Mg2SiGeN4 in Pc by DFT (PBEsol) → bulk modulus B_0 166 GPa
VCu in P21/m by vdW-DF → V/N 13.2 A^3/atom
Mg3Rh2Au in Cmmm by PET-OMat-S (machine-learned potential) → formation energy -0.55 eV atom⁻¹
CaSe3 in Aea2, same cell size and shape as CaS3 by ωB97X (remark: doubtful) → theoretical VBM–CBM gap 5.31 eV
LiInSSe in I212121, +3% uniaxial strain along [100] by HISS → theoretical VBM–CBM gap 3.30 eV
Cu2MnGeS2Te2 in Fmm2 by SevenNet-l3i5 (machine-learned potential) → wavenumber of the lowest-lying optical phonon at the Brillouin zone centre (negative if imaginary) 37.95 cm⁻¹
copper dialuminide in Cmmm by WC → electronic density of states near the Fermi level (within about 0.2 eV) 0.352 states/eV per atom
Ag2HgSnSe4 in I-42m by DFT (PBEsol) → formation energy -0.21 eV atom⁻¹
SrKTlO2 in C2/m by rVV10 → m_e* 0.57 m_0
YInGe2O7 in C2 by r2SCAN+D3(BJ) → ε(0) 10.5
K2Li2HfSe4 in C2/m by WC → V/N 23.7 A^3/atom
α-GeSe in Pnma, -0.5% uniaxial strain along [010] by DFT-LDA → V/N 21.7 A^3/atom; vs experimental value: unstrained GeSe (Pnma): volume 22.91 Å³/atom (diffraction)
GaAlN2 in Pmmn by DFT-LDA → theoretical VBM–CBM gap 2.01 eV
LiSnBr3 in P21/m by r2SCAN+D3(BJ)-ATM (remark: without LO-TO splitting) → maximum zone-center phonon frequency (no LO-TO splitting) 345 cm⁻¹
Sc4AuZn3 in P4/mmm by HSEsol → V/N 18.3 A^3/atom
VSnSSe3 in Cm, same cell size and shape as ZrSnSSe3 by r2SCAN+D3(BJ) → magnetic moment per atom 0.17 μB per atom
CaAl2Te4 in Cccm by DFT (PBEsol) → theoretical E_g (direct) 1.524 eV
elemental nitrogen in P63/mmc, +4.5% axial strain along [11-20] at fixed cross-section by DFT-LDA → energy relative to the unstrained structure 0.049 meV/atom, applied uniaxial stress (σ > 0 for tension) 0.192 GPa
SrAu2P in I-4m2 by r2SCAN meta-GGA → intrinsic resistivity at 300 K 144.7 μΩ·cm
Mo6SnPt in Pm-3 by HSE06 hybrid DFT → theoretical VBM–CBM gap 0.00 eV
gahnite (zinc aluminate), -1.5% [111] uniaxial strain by DD-PBE0 → theoretical E_g (direct) 7.335 eV
Si2Te in Cmcm, at 4 GPa by SCAN → electronic density of states near the Fermi level (within about 0.2 eV) 0.147 states/eV per atom
CaMg2Sb2O8 in P-3 by DFT (PBEsol) → relative permittivity ε_r (electronic contribution, averaged over directions) 3.070, direction-averaged n(0) 1.752, birefringence (n_e − n_o) 0.016
SrMg2Sb2 in P-3m1 by r2SCAN meta-GGA → V/N 30.4 A^3/atom; vs experimental value: volume 29.96 Å³/atom (diffraction)